1. cubic AuScGe in F-43m, no. 216, -1.6% strain applied along the [111] axis: DFT (LDA) volume 19.2 Å³/atom; vs experiment: unstrained AuScGe (P63mc): volume 18.34 Å³/atom (diffraction)
2. tetragonal PdNb2 in P4/nmm, no. 129: DFT (r2SCAN) volume 17.0 Å³/atom